Simulation summary

Formula	Symmetry	Case	experiment	Functional	Remark	Result
cubic perovskite cesium tin iodide	-	-	CsSnI3 (Pnma): volume 43.59 Å³/atom (300 K, diffraction)	DFT-PBEsol	-	volume per atom 46.7 Å3/atom
Mg3Ni18Pt2B6	Cm	distant dopant pair	-	DFT-PBEsol	-	pair interaction energy E_int (negative values indicate attraction) 0.084 eV
TaSnS2Se2	P2/m	two-dimensional crystal, 2L	-	DFT-PBEsol	-	calculated band gap 0.00 eV
NbWS4	P-6m2	Sb(W), 1 in every 4 substituted	-	rev-vdW-DF2	doubtful	electronic DOS in a window of about ±0.4 eV centered on the Fermi energy 0.481 states/eV per atom
delafossite silver indium oxide	R-3m	Ag(In)^0, supercell of 28 atoms	undoped AgInO2 (α, delafossite, R-3m): band gap 1.92 eV	PBE+D4	-	calculated largest gap near E_F 0.288 eV; calculated HOMO-LUMO energy gap ΔE_HL 0.288 eV
CdPb3O4	P4mm	-	-	r2SCAN+rVV10	-	electron band mass 0.48 m_0
inverse Heusler Mn2CoAl(1 1 0) slab	F-43m	thickness t = 8.0 Å	-	DFT-PBEsol	doubtful	magnetic moment per atom 0.94 Bohr magnetons per atom
ordered Cd0.5Zn0.5S0.75Te0.25(11-20) slab	P3m1	thickness t = 4.0 Å	-	DFT-r2SCAN	doubtful: it includes the strain energy of another functional's geometry	surface energy γ 0.20 J/m²
W4TeS7	-	sheet	-	PET-OMAD-S (machine-learned potential)	-	ΔE_f -0.64 eV per atom
BiSi2NbO8(1 0 0) slab	I-4m2	thickness t = 3.4 Å	-	DFT-PBE	doubtful: it includes the strain energy of another functional's geometry	surface energy γ 0.63 J/m²
rocksalt rubidium chloride(0 0 1) slab	-	thickness t = 6.5 Å	RbCl (Fm-3m): electron affinity 0.5 eV (film, photoelectric yield with synchrotron radiation)	HSE06@PBE	-	electron affinity χ 1.03 eV
AuInO2	R-3m	(10-10) surface, 4.8 Å film	-	DFT-r2SCAN	-	electronic DOS in a window of about ±0.2 eV centered on the Fermi energy 0.932 states/eV per atom